## MgPb3SnSe5 (space group R3m, no. 160)
HSE06 hybrid DFT results
theoretical band gap: 0.5 eV

## RbUF6 (space group R-3, no. 148)
DFT (PBEsol) results
volume: 18 Å³ per atom

## ZnSe (zinc monoselenide) (space group P42/mnm, no. 136)
r2SCAN meta-GGA results
volume: 24 Å³ per atom
observed: ZnSe (F-43m): volume 22.76 Å³/atom (diffraction)

## scheelite-type potassium tetraoxotechnetate(VII), (001) in-plane biaxial strain of +0.8%
rSCAN results
volume: 17 Å³ per atom
observed: unstrained KTcO4 (I41/a): volume 16.99 Å³/atom (diffraction)

## Fe2ZrGe2 (space group I4/mmm)
DFT-LDA results
net magnetic moment: 0.4 μB per atom

## UFe2Ge2 (space group I4/mmm, no. 139)
rVV10 results
volume: 16 Å³ per atom

## CaSnC2O6 (space group R-3, no. 148), (0001) in-plane biaxial strain of +1.5%
MGGAC results
hole mass (harmonic mean over directions): 2.950 m_e

## BaTiSe3 (barium titanium selenide) (space group P4mm, no. 99)
HSE06 hybrid DFT results
density of states within about 0.2 eV of the Fermi level: 0.051 states/eV per atom

## Hf3RuRh2 (space group P4/mmm, no. 123), P = 16 GPa
DFT (PBEsol) results
density of states within about 0.2 eV of the Fermi level: 0.709 states/eV per atom

## MgB2S4 (space group I4/m, no. 87)
SevenNet-l3i5 (machine-learned potential) results
elastic constant C44: 16.07 GPa
Poisson's ratio (Hill average): 0.211
longitudinal speed of sound in a polycrystal: 4.976 km/s
transverse speed of sound in a polycrystal: 3.013 km/s
elastic Debye temperature: 383.2 K

## Sr2PtNiO6 (space group R-3, no. 148)
DFT (PBEsol) results
formation energy: -1.6 eV per atom

## PbLaN (space group P4/nmm, no. 129)
r2SCAN meta-GGA results
volume: 26 Å³ per atom

## CaMnAl6 (space group P4/mmm, no. 123)
DFT (PBEsol) results
theoretical band gap: 0.0 eV

## TiNi2Si6 (space group Immm, no. 71)
TASK results
theoretical band gap: 0.0 eV

## wurtzite cadmium(II) telluride, applied [0001]–[11-20] shear of +1.5%
HSE06 hybrid DFT results
mean distance to the nearest neighbour: 2.839 Å
shortest distance from Te to its first shell of neighbours: 2.839 Å
longest distance from Te to its first shell of neighbours: 2.846 Å

## Zn2HfSiO6 (space group R3, no. 146)
SevenNet-0 (machine-learned potential) results
remark: without LO-TO splitting
highest zone-center phonon frequency: 809 cm⁻¹

## Hf2MnSe3S3 (space group Cm)
DFT (PBEsol) results
largest spin moment on one atom: 2.982 μB

## Y2Zn2Cd (space group P4/mbm, no. 127)
PET-OMAD-S (machine-learned potential) results
bulk modulus: 65 GPa

## HfO2 (space group Pbca)
DFT (PBEsol) results
theoretical smallest direct gap: 4.294 eV
observed: HfO2 (phase not stated): smallest direct gap 5.9 eV

## TlCrF6 (space group R-3, no. 148), (0001) in-plane biaxial strain of -0.75%
SevenNet-0 (machine-learned potential) results
energy relative to the unstrained cell: 0.105 meV/atom
mean in-plane stress, positive in tension: -0.138 GPa

## Ga6AlAsSb6 (space group R3m, no. 160), P = 2 GPa
OFR2 results
density of states within about 0.4 eV of the Fermi level: 0.050 states/eV per atom

## SbSeCl (space group Cm, no. 8)
r²SCAN+D3(BJ) results
theoretical band gap: 1.2 eV

## Ca2Cu3AlSn4 (space group P-4m2, no. 115)
r2SCAN meta-GGA results
density: 5.962 g/cm³
mean distance to the nearest neighbour: 2.754 Å
lattice constant a: 4.315 Å
lattice constant c: 11.56 Å
mean distance from the Sn site to its first shell of neighbours: 2.681 Å

## Fe4TiSi3 (space group P4/mmm), -2% biaxial strain in the (001) plane
DFT-LDA results
density of states within about 0.2 eV of the Fermi level: 0.257 states/eV per atom

## MnNi2Al (space group P4/mmm)
vdW-DF2 results
remark: doubtful: it includes the strain energy of another functional's geometry
formation energy: -0.4 eV per atom
observed: MnNi2Al (alloy, Pm-3m): formation enthalpy -128 kJ/mol (high-temperature direct reaction calorimetry)

## Zr3Ga4 (space group Immm, no. 71), (001) in-plane biaxial strain of -0.5%
MACE-MPA-0 (machine-learned potential) results
volume: 19 Å³ per atom

## CaLaCo2Si4 (space group Amm2, no. 38)
PET-OMat-S (machine-learned potential) results
lowest optical phonon at the zone centre (negative if imaginary): -30.52 cm⁻¹

## Au2Pd4Sn3 (space group P-1, no. 2)
r2SCAN meta-GGA results
remark: doubtful: it includes the strain energy of another functional's geometry
formation energy: -0.3 eV per atom

## Mg8SeTe7 (space group Pmm2), +1.5% uniaxial strain along [010]
HSE06 hybrid DFT results
theoretical band gap: 3.0 eV

## SrCd2YTe4 (space group P2/m, no. 10)
r²SCAN-L results
remark: doubtful: the average over energy may be far from the value at the Fermi level itself, and can even change the other way
density of states within about 0.4 eV of the Fermi level: 0.372 states/eV per atom

## Te (space group Pm-3m), at 1.5 GPa
r2SCAN meta-GGA results
density of states within about 0.2 eV of the Fermi level: 0.523 states/eV per atom
mean Fermi velocity: 16.63 10⁵ m/s

## Mg2ZnCdO4 (space group C2/m, no. 12)
DFT (PBEsol) results
mean electron effective mass: 0.24 electron masses